DFT results

PBEsol+U gives cubic Ni<sub>2</sub>TiO<sub>4</sub> (nickel titanium oxide) (Fd-3m, no. 227) an electronic permittivity of 5.16, an ionic permittivity of 5.64, a refractive index of 2.27, a birefringence of 0.000, a reflectance below the gap of 0.151 and an electronic polarisability of 10.1 Å³ per formula unit.
HSE06 gives rhombohedral K<sub>2</sub>LiAlH<sub>6</sub> (potassium lithium aluminum hydride) (R-3m, no. 166) an electronic permittivity of 3.15, a refractive index of 1.78, a birefringence of 0.015, a reflectance below the gap of 0.078 and an electronic polarisability of 12.1 Å³ per formula unit.
r2SCAN gives orthorhombic SnBeAsP (I2<sub>1</sub>2<sub>1</sub>2<sub>1</sub>, no. 24) an electronic permittivity of 10.6, an ionic permittivity of 1.89, a refractive index of 3.26, a birefringence of 0.117, a reflectance below the gap of 0.282 and an electronic polarisability of 15.3 Å³ per formula unit.
HSE06 predicts that monoclinic Sr<sub>2</sub>N<sub>2</sub>F (C2/c, no. 15) has an electronic permittivity of 5.88, a refractive index of 2.42, a birefringence of 0.878, a reflectance below the gap of 0.173 and an electronic polarisability of 13.3 Å³ per formula unit.
HSE06 gives wurtzite ZnTe an electronic permittivity of 7.20, a refractive index of 2.68, a birefringence of 0.030, a reflectance below the gap of 0.209 and an electronic polarisability of 9.05 Å³ per formula unit. Experiment gives ZnTe (cubic, F-43m) an electronic permittivity of 7.3 (300 K). Experiment gives ZnTe (zincblende, F-43m) a refractive index of 2.8 (at 1030 nm).
HSE06 predicts that cubic TiFeLaSrO<sub>6</sub> (F-43m, no. 216) has an electronic permittivity of 5.10, a refractive index of 2.26, a birefringence of 0.000, a reflectance below the gap of 0.149 and an electronic polarisability of 16.6 Å³ per formula unit.
r2SCAN predicts that PdSi3P4 (I-42m) has an electronic permittivity of 16.5, an ionic permittivity of 3.58, a refractive index of 4.06, a birefringence of 0.189, a reflectance below the gap of 0.366 and an electronic polarisability of 29.2 Å³ per formula unit.
r2SCAN+U and HSE06 predicts that trigonal CrBiTeO<sub>6</sub> (P-31c, no. 163) has an electronic permittivity of 4.73, an ionic permittivity of 17.3, a refractive index of 2.18, a birefringence of 0.051, a reflectance below the gap of 0.137 and an electronic polarisability of 15.3 Å³ per formula unit.
HSE06 gives monoclinic Pb<sub>2</sub>PdSe<sub>2</sub>O<sub>6</sub>Cl<sub>2</sub> (P2<sub>1</sub>/c, no. 14) an electronic permittivity of 4.08, a refractive index of 2.02, a birefringence of 0.062, a reflectance below the gap of 0.114 and an electronic polarisability of 29.1 Å³ per formula unit.
r2SCAN gives monoclinic DySCl (P2<sub>1</sub>/c, no. 14) an electronic permittivity of 4.64, an ionic permittivity of 5.96, a refractive index of 2.15, a birefringence of 0.192, a reflectance below the gap of 0.134 and an electronic polarisability of 9.63 Å³ per formula unit.
HSE06 gives W2MoS6 (P-6m2) an electronic permittivity of 10.1, a refractive index of 3.18, a birefringence of 1.428, a reflectance below the gap of 0.272 and an electronic polarisability of 30.2 Å³ per formula unit.
r2SCAN gives rhombohedral YAg<sub>3</sub>S<sub>3</sub> (yttrium silver sulfide) (R-3, no. 148) an electronic permittivity of 7.49, an ionic permittivity of 16.6, a refractive index of 2.74, a birefringence of 0.055, a reflectance below the gap of 0.216 and an electronic polarisability of 24.6 Å³ per formula unit.
HSE06 gives Ca3IrO6 (R-3) an electronic permittivity of 4.31, a refractive index of 2.08, a birefringence of 0.076, a reflectance below the gap of 0.122 and an electronic polarisability of 17.3 Å³ per formula unit.
HSE06 gives HfP2S6 (Fdd2) an electronic permittivity of 4.54, a refractive index of 2.13, a birefringence of 0.346, a reflectance below the gap of 0.131 and an electronic polarisability of 30.4 Å³ per formula unit.
HSE06 gives tolovkite (IrSbS) (P213) an electronic permittivity of 13.2, a refractive index of 3.64, a birefringence of 0.000, a reflectance below the gap of 0.324 and an electronic polarisability of 10.7 Å³ per formula unit.
r2SCAN and HSE06 gives monoclinic Eu<sub>2</sub>SiS<sub>4</sub> (P2<sub>1</sub>/m, no. 11) (remark: has imaginary modes) an electronic permittivity of 4.96, a refractive index of 2.23, a birefringence of 0.046, a reflectance below the gap of 0.145, an electronic polarisability of 22.5 Å³ per formula unit and a highest polar longitudinal frequency of 571 cm-1.
r2SCAN gives monoclinic Sr<sub>2</sub>GeO<sub>4</sub> (P2<sub>1</sub>/c, no. 14) an electronic permittivity of 3.22, an ionic permittivity of 8.94, a refractive index of 1.79, a birefringence of 0.034, a reflectance below the gap of 0.081 and an electronic polarisability of 10.6 Å³ per formula unit.
r2SCAN predicts that orthorhombic Ti<sub>5</sub>Ba<sub>6</sub>OS<sub>15</sub> (C222<sub>1</sub>, no. 20) has an electronic permittivity of 7.72, an ionic permittivity of 37.7, a refractive index of 2.78, a birefringence of 0.190, a reflectance below the gap of 0.222 and an electronic polarisability of 105 Å³ per formula unit.
HSE06 predicts that tetragonal Tm<sub>4</sub>Na<sub>5</sub>Si<sub>4</sub>O<sub>16</sub>F (I-4, no. 82) has an electronic permittivity of 2.87, a refractive index of 1.69, a birefringence of 0.013, a reflectance below the gap of 0.066 and an electronic polarisability of 31.9 Å³ per formula unit.
HSE06 gives orthorhombic Sr<sub>2</sub>MgZrS<sub>5</sub> (strontium magnesium zirconium sulfide) (Cmc2<sub>1</sub>, no. 36) an electronic permittivity of 5.35, a refractive index of 2.31, a birefringence of 0.199, a reflectance below the gap of 0.157 and an electronic polarisability of 30.2 Å³ per formula unit.
HSE06 gives monoclinic Na<sub>2</sub>CS<sub>3</sub> (C2/c, no. 15) an electronic permittivity of 3.54, a refractive index of 1.88, a birefringence of 0.326, a reflectance below the gap of 0.094 and an electronic polarisability of 14.1 Å³ per formula unit.
r2SCAN and r2SCAN+rVV10 gives BaAg2SnTeS3 (P1) an electronic permittivity of 6.88, an ionic permittivity of 9.17, a refractive index of 2.62, a birefringence of 0.288, a reflectance below the gap of 0.201 and an electronic polarisability of 33.9 Å³ per formula unit.
r2SCAN gives orthorhombic BiSrO<sub>2</sub>Br (Cmcm, no. 63) an electronic permittivity of 4.09, an ionic permittivity of 8.85, a refractive index of 2.02, a birefringence of 0.156, a reflectance below the gap of 0.114 and an electronic polarisability of 12.9 Å³ per formula unit.
HSE06 gives K2PuCl6 (P-1) an electronic permittivity of 2.80, a refractive index of 1.67, a birefringence of 0.031, a reflectance below the gap of 0.063 and an electronic polarisability of 23.5 Å³ per formula unit.
HSE06 predicts that orthorhombic AgYSrTeSe<sub>2</sub> (Cmcm, no. 63) has an electronic permittivity of 6.52, a refractive index of 2.55, a birefringence of 0.160, a reflectance below the gap of 0.191 and an electronic polarisability of 25.7 Å³ per formula unit.
r2SCAN predicts that trigonal K<sub>2</sub>PtF<sub>6</sub> (potassium platinum fluoride) (P-3m1, no. 164) has an electronic permittivity of 2.36, an ionic permittivity of 3.62, a refractive index of 1.53, a birefringence of 0.042, a reflectance below the gap of 0.045 and an electronic polarisability of 9.80 Å³ per formula unit. Measurements on K2PtF6 (P-3m1) find a refractive index of 1.5 (powder, at 589 nm, along c, grain immersion in white light).
r2SCAN predicts that tetragonal CaO<sub>2</sub> (calcium oxide) (I4/mmm, no. 139) (remark: has imaginary modes) has an electronic permittivity of 3.20, a refractive index of 1.79, a birefringence of 0.054, a reflectance below the gap of 0.080, an electronic polarisability of 3.63 Å³ per formula unit and a highest polar longitudinal frequency of 491 cm-1. When it is measured, the refractive index is 1.895 (tetragonal, at 589 nm).
HSE06 gives orthorhombic NaLiY<sub>2</sub>F<sub>8</sub> (sodium lithium yttrium fluoride) (Cmcm, no. 63) an electronic permittivity of 2.14, a refractive index of 1.46, a birefringence of 0.003, a reflectance below the gap of 0.035 and an electronic polarisability of 9.97 Å³ per formula unit.
HSE06 predicts that triclinic K<sub>2</sub>MgMo<sub>2</sub>O<sub>8</sub>·2H<sub>2</sub>O (P-1, no. 2) has an electronic permittivity of 2.64, a refractive index of 1.62, a birefringence of 0.047, a reflectance below the gap of 0.057 and an electronic polarisability of 21.0 Å³ per formula unit.
r2SCAN gives monoclinic Dy<sub>2</sub>(SO<sub>3</sub>)<sub>2</sub>(SO<sub>4</sub>)·2H<sub>2</sub>O (C2/c, no. 15) an electronic permittivity of 2.81, an ionic permittivity of 4.17, a refractive index of 1.68, a birefringence of 0.089, a reflectance below the gap of 0.064 and an electronic polarisability of 21.9 Å³ per formula unit.
r2SCAN+U and HSE06 gives orthorhombic NiCr<sub>2</sub>O<sub>4</sub> (nickel chromium oxide) (Ima2, no. 46) an electronic permittivity of 4.68, an ionic permittivity of 4.70, a refractive index of 2.16, a birefringence of 0.042, a reflectance below the gap of 0.135 and an electronic polarisability of 9.50 Å³ per formula unit.
r2SCAN and HSE06 gives Sc2CrTeO8 (Cmmm) an electronic permittivity of 4.85, an ionic permittivity of 17.1, a refractive index of 2.20, a birefringence of 0.458, a reflectance below the gap of 0.141 and an electronic polarisability of 18.1 Å³ per formula unit.